ordered Mg0.5Zn0.5O (No. 123), +1.5% uniaxial strain along [110] by DFT-LDA => energy relative to the unstrained cell 1.331 meV/atom, uniaxial stress, positive in tension 3.028 GPa
chalcopyrite CuAlS2 (No. 122), -3% biaxial strain in the (110) plane by HISS => volume 17.9 Å³ per atom [experimental value: unstrained CuAlS2 (I-42d): volume 18.38 Å³/atom (diffraction)]
MgHg5Se4Te2 (No. 156), +2% biaxial strain in the (0001) plane by PET-MAD-S 1.6 (machine-learned potential) => volume 31.9 Å³ per atom
CN6O (Pnma), at 8 GPa by r2SCAN+D3(BJ) => lowest optical phonon at the zone centre (negative if imaginary) 52.85 cm⁻¹
CdMg2S2Se (R3m), at 2 GPa by PET-OMat-S+D3(BJ) (machine-learned potential) => volume 23.5 Å³ per atom
Na2CdSnS4 (No. 82) by r2SCAN+D3(BJ)-ATM => mean electronic relative permittivity 4.203, long-wavelength refractive index (mean over directions) 2.050, birefringence (extraordinary less ordinary index) 0.012
B4NPAs2 (No. 115) by GFN1-xTB (tight binding) => lowest optical phonon at the zone centre (negative if imaginary) -112.8 cm⁻¹
chalcopyrite CuGaSe2, +1.5% biaxial strain in the (110) plane by DFT (PBEsol) => lowest optical phonon at the zone centre (negative if imaginary) 65.04 cm⁻¹
Hf3VCN3 (No. 107) by DFT-LDA (remark: not the ground state) => calculated band gap 0.00 eV
ZnLaLuSiO6 (No. 146) by WC => calculated band gap 4.37 eV
Sn2Ge3C (No. 156) by MS0 (remark: doubtful: it includes the strain energy of another functional's geometry) => formation energy 0.44 eV per atom
TaPd2Ni (No. 123), -3.6% biaxial strain in the (001) plane by HSE06 hybrid DFT (remark: without LO-TO splitting) => highest zone-center phonon frequency 266 cm⁻¹
Hf4SiC2As (No. 187), on the lattice of Ti4SiC2As by DFT (PBEsol) => resistivity from phonons at 300 K (in the basal plane) 17.68 μΩ cm, resistivity from phonons at 300 K (along c) 24.14 μΩ cm, electron-phonon coupling constant λ 0.295, electrons' mean free path at 300 K 10.92 nm
LaAlSe2 (No. 31) by HSE06 hybrid DFT => formation energy -1.51 eV per atom
Cs2TiSe3 (No. 63) by HSE06 hybrid DFT => calculated smallest direct gap 1.854 eV
SrAu2In5 (C2/m) by DFT (PBEsol) => mean distance from the Au site to its 7 nearest neighbours 2.875 Å